Simulation summary

Task: estimate the rVV10 result for Bi4SSeTe4 (Cm, #8).
Answer: volume 33.3 Å³ per atom

Q: What does PET-MAD-S 1.6 (machine-learned potential) give for Pb3Sn2S3TeSe (Cm)?
A: The volume is 28.3 Å³ per atom.

Task: estimate the HSE result for AgSb3Te4 (I4/mmm, #139).
Answer: volume 29.5 Å³ per atom

Task: estimate the r2SCAN+SOC result for Ta8W (I4/mmm, #139).
Answer: volume 17.8 Å³ per atom

Task: estimate the MACE-MPA-0+D3(BJ) (machine-learned potential) result for BaAlGaB2O7 (R3, #146).
Answer: volume 15.5 Å³ per atom

Q: What does mBEEF give for CsRbCd2SbAs (Imm2)?
A: The volume is 34.2 Å³ per atom.

Task: estimate the GGA-PBEsol result for AgSbO2 (P21/m).
Answer: volume 17.0 Å³ per atom

Q: What does GGA-PBEsol give for Cd4SnSe5 (I4/mmm, #139)?
A: The volume is 23.0 Å³ per atom.

Task: estimate the r²SCAN result for Mg4Se3O (Pm-3m).
Answer: volume 18.0 Å³ per atom

Task: estimate the GFN1-xTB (tight binding) result for B3AlNAs3 (Amm2, #38).
Answer: volume 12.7 Å³ per atom

Experimentally, AgAlO2 (P63/mmc) has a volume of 11.09 Å³/atom (diffraction).
Q: What does HSE give for AgAlO2 (I-42d)?
A: The volume is 12.7 Å³ per atom.

Q: What does HSE give for MgCdZn2Te4 (Fmm2, #42)?
A: The volume is 31.7 Å³ per atom.

Q: What does r²SCAN give for LaBiPbSnO6 (R3)?
A: The volume is 15.6 Å³ per atom.

Task: estimate the r²SCAN result for LiBaBiI6 (P312, #149).
Answer: volume 44.4 Å³ per atom

Q: What does GGA-PBEsol give for Sc2Nb3C4 (C2/m, #12)?
A: The volume is 12.6 Å³ per atom.

Q: What does r²SCAN give for IrPt4NiSi4 (Pm)?
A: The volume is 14.3 Å³ per atom.

Task: estimate the HSEsol result for Rh6NiPt (Cmmm, #65) (remark: doubtful).
Answer: volume 13.3 Å³ per atom

Q: What does MACE-MPA-0 (machine-learned potential) give for Au5Cu3 (P4/mmm, #123)?
A: The volume is 15.9 Å³ per atom.

Task: estimate the HSE result for Tl2O6BrCl (R3m, #160).
Answer: volume 19.3 Å³ per atom

Task: estimate the vdW-DF-cx result for TaCuZn2 (P4mm, #99).
Answer: volume 14.0 Å³ per atom

Q: What does Stillinger-Weber (force field) give for HgCd4STe4 (I-4, #82)?
A: The volume is 31.9 Å³ per atom.

Task: estimate the PBEsol+D3 result for CsZnCdBO3Cl2 (R3, #146).
Answer: volume 23.7 Å³ per atom

Task: estimate the r²SCAN result for HgZnSeTe (Pmn21).
Answer: volume 28.5 Å³ per atom

Task: estimate the HSE result for HfZr3V4C6N2 (Pm, #6).
Answer: volume 10.5 Å³ per atom